Co6Pd2FeNi (#38)
functional: DFT-PBEsol
lattice parameter a: 4.058 Å
b lattice parameter: 2.548 Å
unit-cell edge length c: 22.21 Å
density: 9.848 g/cm³
mean nearest-neighbour distance: 2.452 Å

NbPd2 (#71)
functional: DFT-PBEsol
lattice parameter a: 2.805 Å
b lattice parameter: 3.906 Å
unit-cell edge length c: 8.344 Å
density: 11.11 g/cm³
mean nearest-neighbour distance: 2.775 Å

LiTiPb2O6 (R3)
functional: DFT-r2SCAN
lattice parameter a: 5.451 Å
unit-cell edge length c: 14.70 Å
density: 7.442 g/cm³
mean nearest-neighbour distance: 2.021 Å

Ag5Ga3 (#12)
functional: DFT-r2SCAN
lattice parameter a: 12.55 Å
b lattice parameter: 2.889 Å
unit-cell edge length c: 9.483 Å
density: 9.182 g/cm³
mean nearest-neighbour distance: 2.826 Å
angle between the a and c axes of the conventional cell: 128.1 degrees

VRuCoSi3 (#25)
functional: DFT-r2SCAN
lattice parameter a: 3.774 Å
b lattice parameter: 3.866 Å
unit-cell edge length c: 5.750 Å
density: 5.845 g/cm³
mean nearest-neighbour distance: 2.341 Å

MgYCu2 (#194)
functional: DFT-r2SCAN
lattice parameter a: 4.515 Å
unit-cell edge length c: 8.386 Å
density: 5.389 g/cm³
mean nearest-neighbour distance: 2.739 Å
shortest center-to-vertex distance in the Mg coordination polyhedron: 2.712 Å
distance from Mg to its farthest first-shell neighbor: 2.712 Å

C7H8Cl2O4 (#5), at a pressure of 2 GPa
functional: HSE06+D3
lattice parameter a: 13.77 Å
b lattice parameter: 8.611 Å
unit-cell edge length c: 9.396 Å
density: 1.792 g/cm³
mean nearest-neighbour distance: 1.215 Å
shortest center-to-vertex distance in the Cl coordination polyhedron: 1.741 Å
experiment: C7H8Cl2O4 (C2): a = 14.253, b = 8.979, c = 9.711 Å (single crystal, 100 K, single-crystal X-ray diffraction, on the paper's own axes)

Sb6SeS5 (P1), at 2 GPa
functional: r²SCAN+D3(BJ)
lattice parameter a: 5.497 Å
b lattice parameter: 7.295 Å
unit-cell edge length c: 8.534 Å
density: 5.282 g/cm³
mean nearest-neighbour distance: 2.539 Å
shortest center-to-vertex distance in the Se coordination polyhedron: 2.658 Å

IrPtGe2Si2 (#166), under biaxial strain of +2.4% in the (0001) plane
functional: DFT-r2SCAN
lattice parameter a: 4.213 Å
unit-cell edge length c: 19.82 Å
density: 9.627 g/cm³
mean nearest-neighbour distance: 2.511 Å
shortest center-to-vertex distance in the Ge coordination polyhedron: 2.534 Å
distance from Ge to its farthest first-shell neighbor: 2.551 Å

Pb5HgS6 (#12), under biaxial strain of +1.6% in the (001) plane
functional: DFT-HSE06
lattice parameter a: 7.378 Å
b lattice parameter: 12.60 Å
unit-cell edge length c: 7.212 Å
density: 7.565 g/cm³
mean nearest-neighbour distance: 2.831 Å
shortest center-to-vertex distance in the Pb coordination polyhedron: 2.841 Å

ZrO2 (Pca21)
functional: DFT-PBEsol
lattice parameter a: 5.258 Å
b lattice parameter: 5.054 Å
unit-cell edge length c: 5.073 Å
density: 6.070 g/cm³
mean nearest-neighbour distance: 2.068 Å
experiment: a = 5.26, b = 5.068, c = 5.077 Å (diffraction, on the paper's own axes); ZrO2 (monoclinic, P21/c): density = 5.65 g/cm³

sodium hexafluoroaluminate (#139), at a pressure of 20 GPa
functional: DFT-HSE06
lattice parameter a: 5.470 Å
unit-cell edge length c: 7.484 Å
density: 3.114 g/cm³
mean nearest-neighbour distance: 1.828 Å
shortest center-to-vertex distance in the Na coordination polyhedron: 1.942 Å
distance from Na to its farthest first-shell neighbor: 2.143 Å
experiment: Na3AlF6 (cryolite, P21/c) at ambient pressure: density = 3 g/cm³ (specific gravity, rounded)

Au3Ag2Zn (#65), -1% uniaxial deformation along [100]
functional: DFT-r2SCAN
lattice parameter a: 4.086 Å
b lattice parameter: 12.46 Å
unit-cell edge length c: 7.949 Å
density: 14.32 g/cm³
mean nearest-neighbour distance: 2.804 Å
shortest center-to-vertex distance in the Ag coordination polyhedron: 2.811 Å

In7P3AsSb3 (#44)
functional: DFT-PBEsol
lattice parameter a: 3.977 Å
b lattice parameter: 5.704 Å
unit-cell edge length c: 29.23 Å
density: 6.694 g/cm³
mean nearest-neighbour distance: 2.773 Å

kagome iron germanide
functional: DFT-PBEsol
lattice parameter a: 4.913 Å
unit-cell edge length c: 3.989 Å
density: 7.673 g/cm³
mean nearest-neighbour distance: 2.449 Å
shortest center-to-vertex distance in the Ge coordination polyhedron: 2.448 Å
distance from Ge to its farthest first-shell neighbor: 2.457 Å
experiment: a = 4.997 Å (hexagonal)

Ge3Si3C2 (Pm), +0.5% biaxial strain in the (001) plane
functional: DFT-r2SCAN
lattice parameter a: 5.978 Å
b lattice parameter: 3.532 Å
unit-cell edge length c: 6.184 Å
density: 4.149 g/cm³
mean nearest-neighbour distance: 1.993 Å
shortest center-to-vertex distance in the C coordination polyhedron: 1.581 Å